DFT-r2SCAN gives the neutral copper vacancy (VCu) in Rb$_2$Cu$_2$ThSe$_4$ [No. 12] (Cu-rich growth conditions) a formation enthalpy of 0.47 eV.
DFT-HSE06 gives BaGe$_2$O$_5$ [No. 64] a calculated direct gap E$_g$^dir of 3.98 eV.
DFT-r2SCAN predicts that YCu$_2$Sb$_2$ [No. 63] has a volume per atom of 20.6 Å³/atom.
DFT-r2SCAN predicts that Y$_3$Co$_2$Ge$_4$ [No. 12] has a magnetic moment per atom of 0.00 μ_B/atom.
r2SCAN+rVV10 predicts that Ag$_2$PbTe$_3$ [No. 71] has a volume per atom of 27.1 Å³/atom.
In experiments on Mn2Sb2O7 (P3121), the volume is 11.81 Å³/atom (diffraction). DFT-r2SCAN predicts that Mn$_2$Sb$_2$O$_7$ [No. 227] has a volume per atom of 11.9 Å³/atom.
DFT-r2SCAN gives the oxygen interstitial (O$_\text{i}$) in Ga$_2$SiTe [No. 122] an O–host binding energy for a single guest atom of 2.55 eV, an effective volume of one added oxygen atom of 15.0 Å3 and a change in the cell's net magnetic moment due to a single oxygen interstitial of 0.00 μB.
r2SCAN+D4 predicts that Ag(NO$_3$)$_2$ [No. 15] has a crystal density of 3.09 g/cm³ and an energy relative to competing phases of 48 meV atom⁻¹.
r2SCAN, against HSE06's band edges predicts that Ge on Zn's site in Zn2GeSiP4 [I-4] has an energy separation between the deepest defect level and the nearest band edge of 0.83 eV.
DFT-r2SCAN predicts that the (331) surface of pyrochlore Y2Ti2O7 [Fd-3m] has an E$_{surf}$ of 1.30 J/m2.
DFT-r2SCAN gives Fe2Pt3Al [Cmmm] an E$_{form}$ of -0.58 eV atom⁻¹.
DFT-r2SCAN gives ilmenite-type ZnSnO$_3$ a weighted surface energy γ̄ (Wulff shape) of 0.97 J/m2, a surface area fraction of the dominant form on the equilibrium crystal shape of 33 %, a flatness of the Wulff polyhedron of 2.46, a particle elongation (Gibbs–Wulff construction) of 1, an equilibrium crystal shape (ECS) sphericity Ψ of 0.828 and an energy of formation of a 5 nm nanocrystal of -1.620 eV atom⁻¹.
the study of a molecule's splitting in DFT (r2SCAN, on a path from the gas that only a learned potential relaxed) gives a Ti$_3$Zn$_3$C(110) slab [No. 227] (remark: on (110)) a H$_2$ dissociation barrier starting from the gas-phase molecule at the r2SCAN level of 0 eV.
r2SCAN+rVV10 predicts that NbTe$_3$ [No. 63] has an E$_{form}$ of -0.42 eV atom⁻¹.
r2SCAN+D4 gives the (001) surface of Nb2Te [C2/m] an E$_{surf}$ of 0.53 J/m2.
DFT-r2SCAN predicts that LaGd$_2$Ni$_9$ [No. 166] has a volume per atom of 14.5 Å³/atom.